Computed values

Task: estimate the GGA-PBE result for rock-salt strontia (Fm-3m).
Answer: formation energy -2.70 eV atom⁻¹
When SrO (Fm-3m) is measured, the formation enthalpy is -591.3 kJ/mol (298 K).

Task: estimate the PET-MAD-S 1.6 (machine-learned potential) result for ordered Sr0.5Ca0.5H2 (Pmc2_1).
Answer: formation energy -0.63 eV atom⁻¹

Q: What does r²SCAN give for a neutral tellurium vacancy in wurtzite mercuric telluride (supercell size: 36 atoms)?
A: The average nearest-neighbor outward relaxation at the defect site is -0.443 Å and the largest displacement magnitude among host-lattice atoms is 0.878 Å.

Task: estimate the GGA-PBEsol result for SnZrBa2O6 (P4/mmm).
Answer: volume 14.3 Å3/atom

Task: estimate the GGA-PBEsol result for the neutral lithium interstitial in boron phosphide (BP) (Imm2) (32-atom simulation cell, -1.2% equibiaxial strain parallel to (110)).
Answer: largest displacement magnitude among host-lattice atoms 0.059 Å

Q: What does GGA-PBEsol give for the (10-10) surface of alpha-Ti (P63/mmc) (10.1 Å film)?
A: The nearest-neighbor distance averaged over all atoms is 2.807 Å, the distance between the top and bottom atomic planes of the slab is 8.228 Å and the min. internuclear distance is 2.797 Å.

Task: estimate the BLYP result for the (001) surface of YSc2N3 (Cmcm) (11.7 Å film) (remark: doubtful: it includes the strain energy of another functional's geometry).
Answer: surface energy γ 0.75 J/m²

Q: What does SCAN give for the (110) surface of rock-salt SnSe (Fm-3m) (4.2 Å film)?
A: The E_vac − E_VBM is 4.99 eV.
As measured, SnSe (orthorhombic (GeS-type, Pnma)) has an ionisation energy of 4.92 eV ((100) face, XPS secondary cut-off).

Q: What does GGA-PBE give for InAlO3 (R32)?
A: The elastic constant C44 is 74.67 GPa, the maximum zone-centre phonon frequency ω_max of the modelled cell is 649.2 cm⁻¹, the Poisson's ratio (Hill) is 0.305, the polycrystalline longitudinal sound velocity is 7.176 km/s, the speed of sound (shear waves, polycrystal) is 3.803 km/s and the θD^el is 570.8 K.

Task: estimate the PBEsol+D3 result for a Zn2CdO3(11-20) slab (P3m1) (5.1 Å thick film).
Answer: E_vac − E_VBM 5.74 eV

Task: estimate the r²SCAN result for HfCoNiSi2 (C2/m).
Answer: min. internuclear distance 2.226 Å

Q: What does rVV10 give for a rock-salt hafnium monocarbide(001) slab (Fm-3m) (7.0 Å thick film)?
A: The average DOS within approximately ±0.2 eV of the Fermi level is 0.167 states/eV per atom.

Task: estimate the PBEsol+D3(BJ) result for a neutral strontium vacancy in cubic perovskite strontium metasilicate (40-atom supercell, referenced to the pure elements) (remark: doubtful: it includes the strain energy of another functional's geometry).
Answer: E_form 9.18 eV

Q: What does r²SCAN give for a neutral germanium vacancy (site 6 of 8) in SiGe2 (P3m1) (Ge-rich limit, 36-atom supercell) (remark: doubtful)?
A: The E_form is 2.73 eV.

Q: What does GGA-PBEsol give for the (010) surface of Si2N2O (Cmc21) (11.1 Å film)?
A: The CBM depth below vacuum is 3.64 eV.

Task: estimate the GGA-PBE result for the neutral fluorine interstitial in Ga5AlAs6 (Cm) (supercell size: 36 atoms).
Answer: largest displacement magnitude among host-lattice atoms 0.416 Å

Q: What does GGA-PBE give for sulfur substituting for nitrogen (next to 2 In and 4 Sc) in ordered Sc0.5In0.5N (P4/mmm) (1 in every 16 substituted)?
A: The lattice parameter a is 3.290 Å, the c-axis lattice parameter is 4.720 Å, the doped-site bond distance d_avg, averaged over the 6 nearest neighbours is 2.513 Å and the relative change in volume per atom is 3.818 %.

Task: estimate the rev-vdW-DF2 result for In substituting for Al in Al (Fm-3m) (3.7% In).
Answer: average DOS within approximately ±0.4 eV of the Fermi level 0.422 states/eV per atom

Task: estimate the mBJ result for nitrogen substituting for oxygen (site 3 of 4) in NbTaY2O8 (P2) (12.5% N substitution).
Answer: net spin magnetic moment per cell 1 μ_B and max. atomic spin moment ms 0.540 μ_B

Task: estimate the PET-OMat-S (machine-learned potential) result for WTa2Al9 (Fmmm).
Answer: volume 15.7 Å3/atom

Task: estimate the r²SCAN result for a neutral arsenic-on-gallium antisite (site 2 of 2) in ordered Ga0.4Al0.6As (Cm) (supercell size: 30 atoms).
Answer: average nearest-neighbor outward relaxation at the defect site 0.139 Å and largest displacement magnitude among host-lattice atoms 0.197 Å

Q: What does mBJ give for molybdenum substituting for rhenium in ReIrLi2O6 (R3) (1 in every 4 substituted)?
A: The calculated widest gap in the density of states around EF is 0.402 eV and the calculated electronic gap between occupied and empty levels is 0.000 eV.

Q: What does PET-OMat-S+D3(BJ) (machine-learned potential) give for CdMgB4H16 (Cmm2)?
A: The maximum zone-centre phonon frequency ω_max of the modelled cell is 2508 cm⁻¹.

Task: estimate the GGA-PBE result for Al substituting for Si in diamond cubic Si (Fd-3m) (1.85% Al).
Answer: calculated widest gap in the density of states around EF 0.543 eV and calculated electronic gap between occupied and empty levels 0.000 eV
In the lab, undoped Si (cubic, Fd-3m) shows a band gap of 1.12 eV (298 K).